Simulation summary

crystal	space group	case	experimental value	theory	volume [Å³ per atom]
N3 Sr1 W1	P21/c	-	-	r2SCAN	14.9
Cd1 O2 Sc2	I4/mmm	-	-	r2SCAN	15.4
Cs2 H4 Mg1	Pnma	-	volume 23.59 Å³/atom (diffraction)	r2SCAN+rVV10	22.5
Fe1 Si2 Y2	C2/m	-	-	r2SCAN	19.5
Sc2BiAs	P63/mmc	-	-	r2SCAN+rVV10	23.5
Ba1 Cr1 F7	P21/c	-	-	r2SCAN	14.2
Ag1 Cu1 Sn1 Te4 Zn1	I-4	-	-	r2SCAN	30.4
PtSnSe	P213	-	-	r2SCAN+rVV10	20.8
AgCd2GaTe4	I-42m	-	-	r2SCAN+rVV10	32.3
Y3RuGe2	Pnma	-	-	r2SCAN	23.0
Na2MgGeTe4	I-4	-	-	r2SCAN+rVV10	33.8
Ge2 In1 Li1 Se6	Cc	-	-	HSEsol	27.1
O3 Rh2	R-3c	-	-	PBE0	10.4
YCo3Ni2	Cmmm	-	-	r2SCAN	13.6
Ag1 S1 Y2	P21/m	no spin	-	r2SCAN	23.6
B4 V3	Immm	-	volume 8.52 Å³/atom (diffraction)	r2SCAN	8.4
O6 Pb1 Sn1 Ti2	P4/mmm	-	-	r2SCAN	12.1
Cl8 Li3 Mn2	P2/c	-	-	r2SCAN+U+rVV10	20.3
La1 Pd4 Sn12	Im-3	-	-	PBEsol	24.2
KClO4	Pnma	-	volume 14.80 Å³/atom (120 K, diffraction)	r2SCAN	14.9
Ba2 O7 V2	P-1	-	-	r2SCANh	16.3
Cs2SnF6	P-3m1	-	-	HSE06	20.2
MgTe2O5	Pbcn	-	volume 14.44 Å³/atom (295 K, diffraction)	r2SCANh	14.5
I4 Sr1	C2/m	-	-	r2SCAN	49.7
Co2 Fe5	R-3m	-	-	OFR2	11.2
As1 Bi3 Te6	R3m	-	-	r2SCAN+rVV10	33.4
In4 Mn1 Ni2	P4/mmm	-	-	r2SCAN	17.8
Ga1 In2 Te4 Tl1	I222	-	-	r2SCAN	32.6
Cu3 Ga3 Se8 Si1	P-4	-	-	r2SCAN	22.4
AgPt2Se4	P2/m	-	-	r2SCAN+rVV10	22.0
mullite-type YMn2O5	-	-	-	r2SCAN	10.9
La3 Rh1 S7 Zn1	P63	-	-	r2SCAN	23.1